Simulation summary

Calculations on K3AsSe3 [No. 198] with perturbation theory (r2SCAN) yield a high-frequency dielectric constant ε∞ used in the AMSET calculation of 3.9. With r2SCAN's bands fitted to HSE06's (with spin-orbit coupling), we obtain for CsAgTe3 [No. 15] an Eg of the adopted band structure in HSE06 with spin-orbit interaction of 0.70 eV. With r2SCANh, we obtain for calcium metaborate-I a V/N of 10.9 A^3/atom. Experiment gives CaB2O4 (Pbcn) a volume of 10.98 Å³/atom (diffraction). Calculations on CuCr2O4 (copper chromite) [No. 141] (element: Cu) with r2SCAN+U, harmonic yield a softest zone-centre optic mode frequency (r²SCAN+U, negative when imaginary) of 50 cm^-1, a r2SCAN+U maximum zone-center phonon frequency without the nonanalytic correction of 646 cm^-1, a lowest phonon frequency at cell-doubling wave vectors (r2SCAN+U, negative if imaginary) of 50 cm^-1, an imaginary soft-mode frequency from r2SCAN with a Hubbard U correction (most negative value, 0 if none) of 0 cm^-1, a maximum phonon frequency (r2SCAN+U) of 648 cm^-1 and an average vibrational frequency from r2SCAN with a Hubbard U correction of 392 cm^-1. Calculations on a (100)-oriented Sc4C3 surface [No. 220] with r²SCAN yield a work function φ of 2.52 eV. Calculations on the (11-20) surface of Zn2InSbO6 [R3] with r²SCAN yield a surface formation energy of 1.49 J/m². With r²SCAN, we obtain for Sc3InN2 [No. 194] an electrical resistivity of a square nanowire 8 nm wide at 300 K (r2SCAN, with any SOC correction) of 21.5 μΩ-cm, an electron transport relaxation time τtr at 300 K (Drude model, r2SCAN, incl. any SOC correction) of 16.3 fs, a phonon contribution to the resistivity at 77 K from Ziman's formula with the r2SCAN functional and any spin-orbit coupling (SOC) correction of 2.33 μΩ-cm, a r2SCAN plasma energy including any spin-orbit correction of 4.11 eV, a temperature coefficient of the phonon-limited resistivity at 300 K (r2SCAN, with any spin-orbit correction) of 0.405 % per K and a resistivity anisotropy ρ_max/ρ_min of 15.43. Calculations on Zr3SnN [No. 63] with r²SCAN yield a V/N of 18.4 A^3/atom. Calculations on the (11-21) surface of SmPdIn [P-62m] with r²SCAN yield a surface formation energy of 1.09 J/m². With r2SCANh, we obtain for HgCd2Se3 [No. 43] a calculated Eg (direct) of 0.94 eV, a bandgap calculated with spin–orbit coupling (SOC) of 0.82 eV, a calculated density of 6.35 g/cm^3 and an energy above the lowest-energy combination of other phases of 4 meV per atom. Calculations on Cu4TiSe4 [No. 215] (temperature: 300) with Boltzmann equation in PET-MAD, on a structure that the potential relaxed and DFT didn't yield a directionally averaged lattice contribution to the thermal conductivity at 300 K (MLFF + BTE) of 3.06 W/m-K, a highest principal lattice thermal conductivity at 300 K from the Peierls–Boltzmann equation with a machine-learned force field of 3.06 W/m-K, a LTC in the most thermally resistive direction at 300 K from the phonon Boltzmann equation with MLIP force constants of 3.06 W/m-K, a κph anisotropy ratio (max/min, 300 K, MLFF + BTE) of 1.00, a Tr(κL)/3 of the isotope-pure crystal at 300 K from the phonon Boltzmann equation with an ML interatomic potential of 3.07 W/m-K and a mean relative phonon linewidth at 300 K (BTE, machine-learning potential) of 4.40 %. Calculations on Cs2NaMoBr6 [No. 225] with r2SCAN+U+rVV10 yield a shear modulus of 13 GPa and a Young's modulus (Y) of 33 GPa. Calculations on Ta2Mo2C3 [C2/m] with phonons alone in r2SCAN, at 300 K yield an electron mean free path λ at 300 K (r2SCAN) of 3.3 nm. With r²SCAN, we obtain for SrIrIn5 [P4/mmm] a V/N of 24.5 A^3/atom. Calculations on BaOsSi [No. 129] with r²SCAN yield a degree of current spin polarization (negative when minority-spin dominated) of 0.00 %, a smallest principal value of the plasma frequency tensor of 1.07 eV, a maximum directional plasma frequency ωp,max of 2.69 eV, a ρ × λ of 33.1 10⁻¹⁶ Ω m², a minimum ρλ over the transport axes of 24.4 10⁻¹⁶ Ω m² and a worst-axis ρλ product of 115.5 10⁻¹⁶ Ω m². Calculations on Mg2Ir2Ge [C2/c] (start: r²SCAN) with G0W0@r2SCAN yield an excited-electron lifetime at 2 eV from one-shot GW of 6.3 fs, a G0W0 electron inelastic scattering length at 2 eV of 3.07 nm, a τh at 2 eV (G₀W₀) of 6.2 fs, an inelastic mean free path (IMFP) of 2 eV holes from G₀W₀ of 1.3 nm and a G0W0 electron inelastic scattering length at 5 eV of 1.3 nm. Calculations on Cu2TeSe3 [No. 9] with Slack's formula on r2SCAN's elastic constants yield a κL (Slack, 300 K) of 1.07 W/m-K. Calculations on SnVO4 [P-421m] with r2SCAN+U yield a total magnetic moment per atom of 0.00 μB/atom. Calculations on Mn3Pd7 [Cmmm] with r2SCAN+rVV10 (remark: the magnetic order is undecided) yield a total magnetic moment per atom of 0.47 μB/atom. Calculations on YIr2O6 [No. 162] with Boltzmann equation in r2SCAN yield a Wigner coherence term as a fraction of the total lattice thermal conductivity at 300 K (r2SCAN, Boltzmann transport) of 2.00 % and a mode-averaged phonon linewidth normalized by frequency at 300 K with the r2SCAN meta-GGA of 1.0 %. Calculations on Mg2Ge3O8 [No. 12] with r²SCAN yield a bulk modulus K of 164 GPa. With a photodiode's simulation (drift-diffusion, with HSE06's gap and carriers and r2SCAN+rVV10's spectrum), we obtain for BiCuTe2 [Pnma] a photodiode 3 dB bandwidth of 9.29 GHz, an efficiency-bandwidth product of 9.29 GHz, a saturation photocurrent per unit area of 2892.5 A/cm² and a QE at 940 nm of 100 %. Calculations on Cu3ScS3 [R-3] with HSE06 yield an E_f of -0.97 eV per atom. Calculations on Hg2Zn2TeS3 [No. 5] with AMSET without the carriers' screening of phonons (r2SCAN's bands fitted to HSE06's, with spin-orbit coupling) yield a relative contribution of polar optical phonons to hole scattering in the pure crystal at 600 K of 96 %, a p-type power factor anisotropy at 600 K (AMSET, best-axis peak over worst-axis value at the same doping) of 1.3, a (S²σ)_max for hole doping along the highest-PF axis (AMSET, T = 600 K) of 9.0 μW/(cm K²), an AMSET-predicted p-type electrical conductivity at a carrier density of 10¹⁹ cm⁻³ and T = 600 K of 17 S/cm and an AMSET-calculated mobility at 600 K for a hole concentration of 10¹⁹ cm⁻³ of 11 cm²/(V s). With r2SCAN+rVV10, for the best-conducting or the mean polarisation, we obtain for Ta5As4 [No. 87] (remark: above a zero of ε1 at 0.56 eV that is too damped to count) a ħω_p of the lowest plasmon (most conductive polarisation or polarisation average) of 21.30 eV. Calculations on GaSbO4 (gallium antimonate) [No. 14] with HSE06 yield a calculated Eg (direct) of 3.10 eV. With r²SCAN, we obtain for Ag6TcF12 [No. 148] a calculated density of 5.66 g/cm^3, an energy above the lowest-energy combination of other phases of -5 meV per atom, an E_coh of 3.37 eV per atom and a DOS at EF of 0.40 per eV per atom. With HSE06, we obtain for BaMnTeO6 [P-31c] a calculated Eg (direct) of 4.31 eV and a bandgap calculated with spin–orbit coupling (SOC) of 4.28 eV. With Boltzmann equation in the hybrid HSE06, we obtain for MgSb4O9 [No. 13] a fractional contribution of the wave-like channel to κph at T = 300 K (BTE, HSE06 force constants) of 8.56 %, a ratio of the largest to the smallest principal lattice thermal conductivity at 300 K calculated with the HSE06 hybrid functional of 1.83, a smallest principal value of the lattice thermal conductivity tensor at 300 K (HSE06) of 3.69 W/m-K, a HSE06 average phonon linewidth-to-frequency ratio at 300 K of 2.1 % and an orientationally averaged κph at T = 300 K from the BTE with HSE06 force constants of 5.12 W/m-K. Calculations on ScTa4C4 [C2/m] with r²SCAN yield a V/N of 12.3 A^3/atom. With r²SCAN, we obtain for Y2CSe [No. 166] a bulk modulus K of 103 GPa. Calculations on CuAlSeS [No. 24] with the Bethe-Salpeter equation for an X-ray absorption spectrum (on r2SCAN's bands) yield a σ_abs at the first S K-edge XAS peak (BSE) of 0.26 Mb.